{"formula": "TaMoIr3Co3", "sg": "Amm2", "xc": "DFT-PBEsol", "atomic volume [Å3/atom]": 13.1}
{"formula": "monoclinic Cd2Nb2O7 (cadmium niobium oxide)", "sg": "C2/m", "xc": "SevenNet-l3i5 (machine-learned potential)", "atomic volume [Å3/atom]": 16.1, "measured": "Cd2Nb2O7 (Fd-3m): volume = 12.67 Å³/atom (diffraction)"}
{"formula": "cubic Hf3TiNi4Si4 (hafnium titanium nickel silicide)", "sg": "P-43m", "xc": "DFT-PBEsol", "atomic volume [Å3/atom]": 15.2}
{"formula": "tetragonal BaPdCuSb2 (barium palladium copper antimonide)", "sg": "P4/nmm", "xc": "DFT-r2SCAN", "atomic volume [Å3/atom]": 24.2}
{"formula": "monoclinic VNbO4 (vanadium niobium oxide)", "sg": "C2/m", "xc": "DFT-PBEsol", "atomic volume [Å3/atom]": 12.4}
{"formula": "monoclinic Hg3Zn5Se4Te4", "sg": "Cm", "xc": "Stillinger-Weber (force field)", "atomic volume [Å3/atom]": 27.4}
{"formula": "rock-salt NaBr", "sg": "Fm-3m", "xc": "DFT (LDA)", "atomic volume [Å3/atom]": 24.6, "measured": "volume = 26.64 Å³/atom (diffraction)"}
{"formula": "tetragonal BeCdSn2As4 (beryllium cadmium tin arsenide)", "sg": "I-42m", "xc": "DFT-PBEsol", "atomic volume [Å3/atom]": 24.6}
{"formula": "monoclinic GaIn3Se3S", "sg": "Pm", "xc": "rVV10", "atomic volume [Å3/atom]": 28.6}
{"formula": "tetragonal intermetallic TiNb2Mo2Co", "sg": "I4/mmm", "xc": "SevenNet-0 (machine-learned potential)", "atomic volume [Å3/atom]": 15.8}
{"formula": "tetragonal TiGeSe4", "sg": "I41/a", "xc": "DFT-r2SCAN", "atomic volume [Å3/atom]": 21.6}
{"formula": "tetragonal intermetallic Hf8Mo3WPb4", "sg": "I4/mmm", "xc": "DFT-PBEsol", "atomic volume [Å3/atom]": 20.0}
{"formula": "tetragonal WMo2O6 (tungsten molybdenum oxide)", "sg": "P42/mnm", "xc": "DFT-r2SCAN", "atomic volume [Å3/atom]": 11.0}
{"formula": "tetragonal Hf2Ti4In2C (hafnium titanium indium carbide)", "sg": "I4/mmm", "xc": "DFT-r2SCAN", "atomic volume [Å3/atom]": 17.6}
{"formula": "monoclinic intermetallic Cu3Ni3Sn2", "sg": "Pm", "xc": "MACE-MPA-0 (machine-learned potential)", "atomic volume [Å3/atom]": 13.5}
{"formula": "orthorhombic MgSiSbAs", "sg": "I212121", "xc": "ωB97X", "atomic volume [Å3/atom]": 26.6}
{"formula": "Rb4K2AsBi", "sg": "P3m1", "xc": "DFT-HSE06", "atomic volume [Å3/atom]": 46.1}
{"formula": "hexagonal intermetallic Zr2Ga", "sg": "P63/mmc", "xc": "r2SCAN+D3(BJ)", "atomic volume [Å3/atom]": 19.6, "measured": "Zr2Ga (I4/mcm): volume = 20.39 Å³/atom (diffraction)"}
{"formula": "pyrite-type PdS2", "sg": "Pa-3", "xc": "DFT-r2SCAN", "atomic volume [Å3/atom]": 17.3, "measured": "PdS2 (Pbca): volume = 18.99 Å³/atom (diffraction)"}
{"formula": "CdHgZn6Se8", "sg": "Cm", "xc": "MACE-MPA-0 (machine-learned potential)", "atomic volume [Å3/atom]": 25.3}
{"formula": "monoclinic intermetallic PtNi2Cu3", "sg": "Cm", "xc": "DFT-PBEsol", "atomic volume [Å3/atom]": 11.7}
{"formula": "orthorhombic Al2InNP2", "sg": "Imm2", "xc": "DFT-PBEsol", "atomic volume [Å3/atom]": 18.2}
{"formula": "monoclinic intermetallic MoTi2Al3", "sg": "Pm", "xc": "DFT-r2SCAN", "atomic volume [Å3/atom]": 15.6}
{"formula": "orthorhombic PdK2H3Br", "sg": "Amm2", "xc": "PET-OMat-S (machine-learned potential)", "atomic volume [Å3/atom]": 20.1}